Calculated properties

Q: What does PET-OMat-S (machine-learned potential) give for Y2Zn2NiPtGe4 (C222, no. 21)?
A: The heat of formation is -0.6 eV/atom.

Task: estimate the PBEsol result for RbBiIn2I6 (R3, no. 146).
Answer: heat of formation -0.8 eV/atom

Q: What does PET-OMat-S (machine-learned potential) give for CaAuZn3 (I4mm, no. 107)?
A: The heat of formation is -0.4 eV/atom.

Task: estimate the HSE06 result for RbNaTe (P4/nmm, no. 129).
Answer: heat of formation -1.1 eV/atom

Task: estimate the r²SCAN+D3(BJ) result for Y2RuZn2 (I4/mmm) (remark: doubtful: it includes the strain energy of another functional's geometry).
Answer: heat of formation -0.3 eV/atom

Task: estimate the PET-OMat-S (machine-learned potential) result for Al4N3P (Pm, no. 6).
Answer: heat of formation -1.0 eV/atom

Q: What does SCAN give for ordered BaS0.25Se0.75 (P4/mmm, no. 123) (remark: doubtful: it includes the strain energy of another functional's geometry)?
A: The heat of formation is -2.4 eV/atom.

Q: What does r²SCAN+rVV10 give for MoSn2Se6 (C2/m, no. 12)?
A: The heat of formation is -0.4 eV/atom.

Task: estimate the PET-OMat-S (machine-learned potential) result for lithium azide (R-3m, no. 166).
Answer: heat of formation -0.2 eV/atom
Measurements on LiN3 (C2/m) find a formation enthalpy of 0.028 eV/atom (298 K).

Task: estimate the PET-OMAD-S+D3(BJ) (machine-learned potential) result for LiScBr4 (P2/m, no. 10).
Answer: heat of formation -1.9 eV/atom

Q: What does WC give for BaAuSn (P6_3/mmc, no. 194) (remark: doubtful: it relaxed to a cell whose proportions differ from the given one's by over 8%)?
A: The heat of formation is -0.7 eV/atom.

Task: estimate the LDA result for AgGaP2Se4S2 (C2, no. 5).
Answer: heat of formation -0.3 eV/atom

Q: What does RPA@r²SCAN give for dititanium nitride (R-3m, no. 166) (remark: doubtful: it includes the strain energy of another functional's geometry)?
A: The heat of formation is -1.2 eV/atom.
When Ti2N (P42/mnm) is measured, the formation enthalpy is -397.4 kJ/mol (handbook value quoted as experimental).

Task: estimate the MS1 result for aluminium vanadate (C2/m, no. 12).
Answer: heat of formation -2.7 eV/atom

Task: estimate the HSE06 result for NaClF (I4/mmm, no. 139).
Answer: heat of formation -1.8 eV/atom

Q: What does r²SCAN give for Sc3BiAs4O16 (P2, no. 3)?
A: The heat of formation is -2.1 eV/atom.